First-principles data

Compound	Symmetry	System	Theory	Computed band gap [eV]	experiment
Cd2SeSn2Te3	R3m, No. 160	-	HSE06	0.00	-
PSeTa	Immm, No. 71	-	HSE06	0.00	-
Cu2HgPbS4	I-42m, No. 121	(001)-plane biaxial strain: -1%	PBEsol	0.00	-
SrPd2Al	Pmmn	-	HSE06	0.00	-
Co3Zn	P-6m2, No. 187	-	HSE12	0.00	-
ZrNi2Si2	Fmmm	-	PBEsol	0.00	-
BaY3	P4/mmm, No. 123	-	LAK	0.00	-
Mo3W	Immm, No. 71	in the TiMo3 lattice	HSE03	0.00	-
InBi	P42/mnm	-	LDA	0.00	-
NaCl-type GaTe	-	-2% [111] uniaxial strain	HISS+SOC	0.00	unstrained GaTe (layered, C2/m): band gap = 1.8 eV (0 K)
Al8YZr3	P3m1, No. 156	-	r2SCAN+D3(BJ)	0.00	-
Cl6SnZr	R-3, No. 148	+1.6% [0001] uniaxial strain	DD-r2SCANH	4.11	-
NbRh6V	P4/mmm, No. 123	-	HSEsol	0.00	-
FLaSe	R-3m, No. 166	in the LaSF lattice	HSE06	3.23	unstrained FLaSe (P4/nmm): band gap = 2.3 eV (powder, diffuse reflectance)
LaRbS2	R3m, No. 160	-	LDA+SOC	2.57	LaRbS2 (R-3m): optical gap = 3.84 eV (at room temperature, from photoluminescence excitation spectra, on an Eu-doped single crystal)
N2SiZn	R-3m, No. 166	+1.5% [0001] uniaxial strain, lateral dimensions fixed	WC	2.19	-